| compound | space group | system | functional | bulk modulus [GPa] | expt. |
|---|---|---|---|---|---|
| Ge2O7Sc2 | No. 2 | - | r²SCAN | 158 | - |
| Na3ZnSb3 | C2/m | - | r²SCAN+rVV10 | 30 | - |
| Mn3Si2V3 | No. 155 | - | r²SCAN | 87 | - |
| anti-K2NiF4-type Br2K4O | - | - | r²SCAN+rVV10 | 20 | - |
| trirutile-type NiO6Ta2 | - | - | r²SCAN+rVV10 | 216 | - |
| F6Mg4O | No. 137 | - | r²SCAN | 115 | - |
| MgNiO4Si | No. 74 | - | r²SCAN+U | 208 | - |
| S3SbSc | No. 160 | - | r²SCAN+rVV10 | 40 | - |
| ordered Mg0.75Zn0.25Au | No. 229 | - | r²SCAN | 100 | - |
| CoTi | No. 221 | treated as non-magnetic | r²SCAN+rVV10 | 199 | CoTi (Pm-3m): bulk modulus 154 GPa |
| Ag9Cu | No. 123 | - | r²SCAN | 107 | - |
| MgMnB2O5 | P-1 | - | r²SCAN+U | 124 | - |
| BiO2Y2 | No. 139 | - | r²SCAN | 76 | - |
| LuIr2 | Fd-3m | - | r²SCAN | 226 | - |
| Cd3FeSb16Sn8Zn4 | No. 82 | - | r²SCAN+rVV10 | 48 | - |
| half-Heusler RuTeZr | - | - | r²SCAN | 151 | - |
| InO2Sn | No. 166 | - | r²SCAN+rVV10 | 125 | - |
| AsO4Pr | No. 88 | - | r²SCAN | 145 | - |
| MgRb2SiTe4 | No. 121 | - | r²SCAN+rVV10 | 21 | - |
| Al3Si2Sr3 | No. 63 | - | r²SCAN | 48 | - |
| CeFeSi | No. 129 | - | r²SCAN | 58 | - |
| Ca2Pt2Si | No. 15 | - | r²SCAN+rVV10 | 92 | - |
| CaCdO2 | P4/mmm | - | r²SCAN+rVV10 | 135 | - |
| Ag8CrHg7Sb8Se16 | No. 1 | - | r²SCAN+rVV10 | 21 | - |